triclinic GaCsTe$_2$ in P-1 | HSE06 hybrid DFT (remark: doubtful: it includes the strain energy of another functional's geometry) | ΔE$_f$: -0.85 eV atom⁻¹
Rb2AgInI4 in P2/m | DFT (PBEsol) | ΔE$_f$: -0.98 eV atom⁻¹
monoclinic ZnBeCd$_2$S$_2$Se$_2$ in Pm | DFT-LDA (remark: doubtful: it includes the strain energy of another functional's geometry) | ΔE$_f$: -0.70 eV atom⁻¹
rhombohedral scandium orthoaluminate in R-3c | MACE-MPA-0 (machine-learned potential) | ΔE$_f$: -3.32 eV atom⁻¹
ScYInGa in P4mm | r2SCAN meta-GGA | ΔE$_f$: -0.60 eV atom⁻¹
cubic GaCo$_4$Lu in F-43m | SevenNet-0 (machine-learned potential) | ΔE$_f$: -0.24 eV atom⁻¹
Ag2HgSnS4 in I-42m | r2SCAN+SOC | ΔE$_f$: -0.33 eV atom⁻¹
tetragonal AlGaSrS$_4$ in P4/nbm | vdW-DF3-opt1 | ΔE$_f$: -1.46 eV atom⁻¹
orthorhombic Cu$_2$NiRh in Pmm2 | HSE06 hybrid DFT (remark: doubtful: it includes the strain energy of another functional's geometry) | ΔE$_f$: 0.02 eV atom⁻¹
tetragonal ordered Zr$_{0.25}$Ti$_{0.75}$Zn in P4mm | HSE06 hybrid DFT (remark: doubtful: it includes the strain energy of another functional's geometry) | ΔE$_f$: -0.13 eV atom⁻¹
CaNi3ZnAl in P2/m | PET-OMat-S (machine-learned potential) | ΔE$_f$: -0.37 eV atom⁻¹
tetragonal Zn$_2$Ag$_2$Eu in I4/mmm | SevenNet-l3i5 (machine-learned potential) | ΔE$_f$: -0.27 eV atom⁻¹
orthorhombic Zn$_3$Sr$_2$ in Immm | r2SCAN+D4 (remark: doubtful: it includes the strain energy of another functional's geometry) | ΔE$_f$: -0.20 eV atom⁻¹
orthorhombic Ni$_2$In$_3$ in Immm | PET-OMat-S (machine-learned potential) | ΔE$_f$: 0.04 eV atom⁻¹ [measured: Ni2In3 (P-3m1): formation enthalpy -103.6 kJ/mol (298.15 K, experimental value quoted from Schmid)]
triclinic ordered NaCd$_{0.5}$Zn$_{1.5}$Al$_{0.5}$Ga$_{0.5}$S$_4$ in P1 | r2SCAN meta-GGA | ΔE$_f$: -1.10 eV atom⁻¹
tetragonal VNO$_5$ in P4/nmm | RPA@r2SCAN | ΔE$_f$: -0.82 eV atom⁻¹
trigonal Cs$_3$Br$_2$I in P-3m1 | r2SCAN meta-GGA | ΔE$_f$: -2.04 eV atom⁻¹
Ga2Al2PBi3 in Amm2 | r2SCAN meta-GGA | ΔE$_f$: -0.08 eV atom⁻¹
orthorhombic strontium monoaluminate in Ama2 | SevenNet-0 (machine-learned potential) | ΔE$_f$: -3.09 eV atom⁻¹ [measured: SrAl2O4 (α, P21): formation enthalpy -2338.9 kJ/mol (298 K)]
tetragonal Ru$_2$TiY in P4/mmm | DFT-LDA | ΔE$_f$: -0.49 eV atom⁻¹
chalcopyrite AgAlS2 in I-42d | DFT (PBEsol) | ΔE$_f$: -0.77 eV atom⁻¹
monoclinic yttrium orthoniobate in C2/m | r2SCAN+D3(BJ)-ATM | ΔE$_f$: -3.36 eV atom⁻¹
monoclinic InTlCs$_2$O$_4$ in P2/m | r2SCAN meta-GGA | ΔE$_f$: -1.34 eV atom⁻¹
tetragonal ZnNiF$_4$ in I-4 | DFT (PBEsol) | ΔE$_f$: -1.71 eV atom⁻¹
orthorhombic V$_2$TiSb in Ama2 | DFT (PBEsol) | ΔE$_f$: -0.29 eV atom⁻¹
Mg3Pt2Cu in P4/mmm | DFT (PBEsol) | ΔE$_f$: -0.56 eV atom⁻¹
monoclinic GeInF$_5$ in C2/c | vdW-DF3-opt1 (remark: doubtful: it includes the strain energy of another functional's geometry) | ΔE$_f$: -2.38 eV atom⁻¹
monoclinic Sb$_2$OSTe in C2/m | SevenNet-0+D3(BJ) (machine-learned potential) | ΔE$_f$: -0.58 eV atom⁻¹
Ir4P4Te3S in R3 | DFT (PBEsol) | ΔE$_f$: -0.56 eV atom⁻¹
orthorhombic Co$_2$MoTa in Pmmm | DFT-LDA (remark: doubtful: it includes the strain energy of another functional's geometry) | ΔE$_f$: -0.09 eV atom⁻¹
Sc3Al2N5 in C2/m | DFT (PBEsol) | ΔE$_f$: -1.69 eV atom⁻¹
trigonal Cd$_2$Co$_2$Ge in P-3m1 | r2SCAN meta-GGA | ΔE$_f$: 0.18 eV atom⁻¹